PBEsol+D3(BJ) gives tetragonal CsPbCl<sub>2</sub>Br (P4/mmm) (remark: without LO-TO splitting) a highest Γ-point phonon frequency of 150 cm^-1.
LDA predicts that orthorhombic SnTiO<sub>2</sub>Se (Pmm2) (remark: without LO-TO splitting) has a highest Γ-point phonon frequency of 751 cm^-1.
MACE-MPA-0 (machine-learned potential) gives RuB2 (Pmmn) (remark: without LO-TO splitting) a highest Γ-point phonon frequency of 688 cm^-1.
PET-OMat-S (machine-learned potential) gives RuCo2NiSi8 (P2/m) (remark: without LO-TO splitting) a highest Γ-point phonon frequency of 364 cm^-1.
vdW-DF-C09 gives hexagonal niobium phosphide (P-6m2) (remark: without LO-TO splitting) a highest Γ-point phonon frequency of 370 cm^-1. In experiments on NbP (non-centrosymmetric body-centred tetragonal (NbAs type), I41md), the highest zone-centre phonon is 389.2 cm⁻¹ (single crystal, 300 K, polarized micro-Raman).
PET-OMAD-S (machine-learned potential) predicts that Y2Sc4InN7 (Cm) (remark: without LO-TO splitting) has a highest Γ-point phonon frequency of 616 cm^-1.
PBE gives rhombohedral potassium niobium oxide (R3m) ([0001] axis strained uniaxially by -2%) (remark: without LO-TO splitting) a highest Γ-point phonon frequency of 567 cm^-1. Experiment gives unstrained KNbO3 (R3m) a highest zone-centre phonon of 600 cm⁻¹ (A1(TO) frequency).
PET-OMat-S (machine-learned potential) gives cuprite-type silver(I) oxide (remark: without LO-TO splitting) a highest Γ-point phonon frequency of 515 cm^-1. In the lab, it shows a highest zone-centre phonon of 540 cm⁻¹ (powder, 300 K, far-infrared absorption).
PBEsol gives tetragonal CrMoO<sub>6</sub> (P4mm) (remark: without LO-TO splitting) a highest Γ-point phonon frequency of 1048 cm^-1.
PET-MAD-S 1.6 (machine-learned potential) predicts that a freestanding sheet of carbon (ε<sub>yy</sub> = +2%, other strain components zero, y in-plane and ⊥ shortest lattice vector) (remark: without LO-TO splitting) has a highest Γ-point phonon frequency of 1353 cm^-1.
PET-OMAD-S (machine-learned potential) gives trigonal CSi<sub>3</sub> (P3m1) (remark: without LO-TO splitting) a highest Γ-point phonon frequency of 698 cm^-1.
PBE predicts that cubic SZO (Pm-3m) (lattice fixed to that of SrTiO<sub>3</sub>) (remark: without LO-TO splitting) has a highest Γ-point phonon frequency of 760 cm^-1.
PBEsol predicts that rock-salt magnesia ([111] axis strained by +3%, remaining dimensions unchanged) (remark: without LO-TO splitting) has a highest Γ-point phonon frequency of 366 cm^-1. Experimentally, unstrained MgO (rocksalt, Fm-3m) has a highest zone-centre phonon of 401 cm⁻¹ (powder, IR absorption).
PBEsol gives cubic CeOTe (F-43m) (remark: without LO-TO splitting) a highest Γ-point phonon frequency of 187 cm^-1.
PBEsol predicts that ZrSiO4 (F-43m) (at 1.5 GPa) (remark: without LO-TO splitting) has a highest Γ-point phonon frequency of 1070 cm^-1. Measurements on ZrSiO4 (zircon, tetragonal, I41/amd) at ambient pressure find a highest zone-centre phonon of 1008 cm⁻¹ (Raman spectroscopy).
PBE+D3(BJ) predicts that rhombohedral lithium aluminum disulfide (R3m) (remark: without LO-TO splitting) has a highest Γ-point phonon frequency of 571 cm^-1.
PBEsol predicts that zinc-blende iron mononitride (F-43m) ((001) plane strained biaxially by +1.2%) (remark: without LO-TO splitting) has a highest Γ-point phonon frequency of 659 cm^-1.
EAM (force field) predicts that Fe2CoNi (R3m) (remark: without LO-TO splitting) has a highest Γ-point phonon frequency of 293 cm^-1.
r2SCAN gives trigonal Hg<sub>4</sub>SeTe<sub>3</sub> (P3m1) (remark: without LO-TO splitting) a highest Γ-point phonon frequency of 159 cm^-1.
PET-OMat-S (machine-learned potential) predicts that a freestanding sheet of GST124 (remark: without LO-TO splitting) has a highest Γ-point phonon frequency of 173 cm^-1.
PET-OMat-S (machine-learned potential) gives tetragonal CsNaSnN<sub>2</sub> (P-4m2) (remark: without LO-TO splitting) a highest Γ-point phonon frequency of 464 cm^-1.
r2SCAN predicts that a freestanding sheet of platinum(IV) sulfide (remark: without LO-TO splitting) has a highest Γ-point phonon frequency of 341 cm^-1.
MEAM (force field) predicts that rock-salt titanium mononitride ((001) plane strained biaxially by -0.75%) (remark: without LO-TO splitting) has a highest Γ-point phonon frequency of 479 cm^-1.
LDA predicts that tetragonal AsGa<sub>2</sub>AlSb<sub>4</sub> (P-4m2) (remark: without LO-TO splitting) has a highest Γ-point phonon frequency of 325 cm^-1.